D03 Fe3Ga (space group Fm-3m) by GGA-PBEsol → volume 11.4 Å³/atom; vs observed: Fe3Ga (Pm-3m): volume = 12.67 Å³/atom (diffraction)
rhombohedral antimony selenide by SevenNet-0+D3(BJ) (machine-learned potential) → energy of formation -0.31 eV/atom; vs observed: Sb2Se3 (Pnma): formation enthalpy = -128.7 kJ/mol, or -0.26678 eV/atom (298.15 K)
ordered AlSb0.5As0.5 (space group R3m, No. 160) by PET-OMat-S (machine-learned potential) → volume 26.8 Å³/atom
AlHgO2 (space group R-3m, No. 166), at 8 gigapascals by GGA-PBEsol → lattice constant a 2.841 Å, lattice constant c 18.84 Å, density 9.819 g/cm³, mean distance to the nearest neighbour 2.108 Å, shortest distance from Al to its first shell of neighbours 1.903 Å, longest distance from Al to its first shell of neighbours 1.903 Å
NbTaLi2S6 (space group R3, No. 146) by HSE06@PBE → calculated smallest direct gap 1.787 eV
ordered Ge1.5Si1.5N4 (space group Imm2, No. 44), +2.25% [100] uniaxial strain by PBE0@PBE → calculated smallest direct gap 3.851 eV
Cd2SeTe (space group R3m), -3% biaxial strain in the (0001) plane by GGA-PBE → strain normal to the (0001) plane 2.479 %
ordered Cd0.1Zn0.9 (space group Amm2, No. 38), at 10 gigapascals by r²SCAN → lattice constant a 4.343 Å, lattice constant b 2.691 Å, lattice constant c 23.36 Å, density 8.525 g/cm³, mean distance to the nearest neighbour 2.629 Å, shortest distance from Cd to its first shell of neighbours 2.691 Å
CrNbHfN3 (space group P3m1, No. 156) by WC → net moment 0.36 μB/atom
ZrGe4SiN8 (space group R3m, No. 160) by PET-OMAD-S (machine-learned potential) (remark: without LO-TO splitting) → top optical phonon 945 cm-1
Ta3HfC4 (space group Pm-3m, No. 221) by MACE-MPA-0 (machine-learned potential) → volume 11.5 Å³/atom
WSiC2 (space group P63mc, No. 186), -3% equibiaxial strain in (0001) by GGA-PBE → strain normal to the (0001) plane 1.504 %
SnWO5 (space group Pmn21), -1.2% uniaxial strain along [001] by PET-OMat-S (machine-learned potential) (remark: doubtful) → energy relative to the unstrained cell 1.034 meV/atom, uniaxial stress, positive in tension -1.887 GPa
CV2 (space group P-3m1, No. 164), +2.25% equibiaxial strain in (0001) by MACE-MPA-0 (machine-learned potential) → lowest optical phonon at the zone centre (negative if imaginary) 188.6 cm⁻¹
ordered WSe0.75Te1.25 (space group Pm, No. 6), +1% equibiaxial strain in (001) by PBE+D3(BJ) → volume 23.2 Å³/atom
AlGaO3 (space group Cm, No. 8), +2% biaxial strain parallel to (100), zero out-of-plane strain by revPBE+D3(BJ) → calculated band gap 2.70 eV; vs observed: AlGaO3 (alloy, R-3c): band gap = 6.45 eV (film, XPS energy-loss onset)
RuCaO2Se (space group P4/mmm, No. 123) by LDA (remark: doubtful) → net moment 0.00 μB/atom
open-framework silicon (Si24) by r²SCAN+rVV10 → calculated band gap 0.66 eV; vs observed: band gap = 1.29 eV (powder, optical absorption edge)
arsenic telluride (space group C2/m, No. 12) by LDA → calculated smallest direct gap 0.410 eV; vs observed: band gap = 1.0 eV (298 K)
NiPtFeMn (space group Pmmm, No. 47) by LDA → net moment 1.09 μB/atom
SnCdMgGeO6 (space group R3, No. 146), +1.5% equibiaxial strain in (0001) by GGA-PBEsol → mean electron mass 0.22 m_e
ordered Si0.5Ge0.5 (space group P63mc, No. 186) by GFN1-xTB (tight binding) → lowest optical phonon at the zone centre (negative if imaginary) 46.51 cm⁻¹
Ti3SeS2 (space group P-6m2, No. 187), +0.5% [0001] uniaxial strain by GGA-PBE → calculated band gap 0.00 eV
HgAs2O6 (space group P-31m, No. 162), +2.25% equibiaxial strain in (0001) by PBE+D4 → energy relative to the unstrained cell 12.12 meV/atom, mean in-plane stress, positive in tension 7.155 GPa
calcium metatantalate (space group P42/mnm, No. 136) by GGA-PBE (remark: doubtful) → mean electron mass 2.08 m_e
AgHgPd2 (space group C2/m, No. 12), -2% equibiaxial strain in (010) by GGA-PBEsol → density of states at the Fermi level 0.462 states/eV per atom, energy relative to the unstrained cell 9.406 meV/atom, mean in-plane stress, positive in tension -4.436 GPa
CaBaTi2O6 (space group P4/mmm) by LDA → calculated band gap 1.71 eV
hafnium oxide (space group Pca21, No. 29) by vdW-DF → calculated band gap 4.33 eV; vs observed: HfO2 (monoclinic, P21/c): band gap = 5.7 eV
magnesium chromite (space group Cmc21, No. 36) by GGA-PBE → largest spin moment on one atom 2.298 μB; vs observed: MgCr2O4 (I41/amd): ordered moment = 1.63 μB (for Cr, neutron powder diffraction)
Cd2SbCl (space group P3m1) by GGA-PBE → density of states within about 0.2 eV of the Fermi level 0.227 states/eV per atom, mean Fermi velocity 6.304 10⁵ m/s
Al3Cu3Ni2 (space group P4mm, No. 99), at 15 gigapascals by GGA-PBEsol → lattice constant a 2.965 Å, lattice constant c 10.24 Å, density 7.175 g/cm³, mean distance to the nearest neighbour 2.401 Å, shortest distance from Al to its first shell of neighbours 2.347 Å, longest distance from Al to its first shell of neighbours 2.965 Å
YNbCS (space group R3m) by GGA-PBE → density of states within about 0.2 eV of the Fermi level 0.274 states/eV per atom, mean Fermi velocity 3.146 10⁵ m/s